Task: estimate the DFT-r2SCAN result for monoclinic manganese vanadium sulfide Mn2VS4 in #12 (remark: doubtful).
Answer: atomic volume 17.7 Å^3/atom

Q: What does rev-vdW-DF2 give for SbNS2F6 in C2/m (remark: doubtful: two programs disagree under rev-vdW-DF2)?
A: The atomic volume is 16.9 Å^3/atom.

Task: estimate the r²SCAN+D3(BJ) result for hexagonal SiHF3 in #173 (at 8 GPa).
Answer: atomic volume 10.0 Å^3/atom

Task: estimate the DFT-PBEsol result for monoclinic Ge3Si3C2 in #6 (+1% biaxial strain in the (001) plane).
Answer: atomic volume 16.2 Å^3/atom

Task: estimate the Stillinger-Weber (force field) result for monoclinic Cd3Zn2Te4Se in #8 (at 1.5 GPa).
Answer: atomic volume 29.5 Å^3/atom

Q: What does HSE06+D3(BJ) give for rhombohedral Co-Sn-Bi compound CoSnBi in #166?
A: The atomic volume is 20.1 Å^3/atom.

Q: What does DFT-HSE06 give for cubic Al-Y-Cu compound AlYCu2 in #225?
A: The atomic volume is 16.9 Å^3/atom.

Measurements on Ru (P63/mmc) find a volume of 13.57 Å³/atom (diffraction).
Q: What does GFN1-xTB (tight binding) give for hcp Ru in #194?
A: The atomic volume is 14.1 Å^3/atom.

Q: What does r²SCAN+D3(BJ) give for monoclinic Se2I in #12?
A: The atomic volume is 31.3 Å^3/atom.

Q: What does MACE-MPA-0 (machine-learned potential) give for Ni2CoCuIn2 in P3m1?
A: The atomic volume is 14.2 Å^3/atom.

Q: What does DFT-PBEsol give for Ag5Au2 in I4/mmm?
A: The atomic volume is 16.7 Å^3/atom.

Q: What does MACE-MPA-0 (machine-learned potential) give for rhombohedral Sc-Zn compound Sc6Zn7 in #166?
A: The atomic volume is 18.3 Å^3/atom.